Computed values

| Formula | Symmetry | Case | Functional | Remark | Result | observed |
|---|---|---|---|---|---|---|
| trigonal MgBe2As2 | P-3m1 | - | r2SCAN+rVV10 | - | enthalpy of formation -0.45 eV per atom | - |
| tetragonal GaSiO3 | I41/a | - | r2SCAN | - | static dielectric constant κ 6.4 | - |
| rhombohedral Mg3TeO6(21-34) slab | R-3 | - | r2SCAN | - | surface formation energy 1.53 J/m² | - |
| W(110) slab | - | - | r2SCAN | on (110), with the saddle 0.15 eV below the gas | activation barrier Ea for dissociative adsorption of H2O(g) calculated with the r2SCAN functional 0.00 eV | - |
| orthorhombic Ti3NbC4 | Cmmm | - | r2SCAN | - | γ (most stable face and termination, C-rich limit) 1.54 J/m²; C-rich-limit work function ϕ of the energetically favoured termination of the easiest-to-form face 3.84 eV | - |
| orthorhombic Zr6O11 | Pmm2 | N_i | the study of a defect (r2SCAN, against HSE06's band edges) | - | midgap interstitial formation energy E_form relative to the elemental phase -4.08 eV | - |
| monoclinic RbAgBi2O4 | C2/m | - | optB86b-vdW | - | enthalpy of formation -1.16 eV per atom | - |
| orthorhombic ScAlN2 | Pmc21 | - | r2SCAN | - | ρ 3.42 g/cm³; decomposition energy ΔEd (compound minus competing phases) 197 meV atom⁻¹; atomisation energy per atom 6.01 eV per atom | - |
| orthorhombic Hf4Bi3Te | Pmmn | - | r2SCAN+rVV10 | - | exfoliation energy 31.0 meV/Å²; exfoliation energy E_exf (dispersion term omitted) 9.53 meV/Å² | - |
| Cu3PS4 | Pmn21 | - | the study of doping limits (r2SCAN+rVV10, against HSE06's band edges) | - | n-type doping limit (E_CBM − EF) 1.05 eV; p-type doping limit relative to the valence band maximum -1.15 eV; lower of the two doping limits, each measured into the gap from its band edge -1.15 eV | - |
| monoclinic Ba2P2S6 | P21/c | - | DD-r2SCANH with spin-orbit coupling | - | calculated Eg 5.01 eV | band gap = 4.3 eV (powder, 295 K, UV-vis diffuse reflectance) |
| rhombohedral TlHf5N4 | R-3m | - | r2SCAN | - | ρ 13.98 g/cm³; decomposition energy ΔEd (compound minus competing phases) 64 meV atom⁻¹; atomisation energy per atom 6.81 eV per atom; total DOS at the Fermi energy 0.36 per eV per atom | - |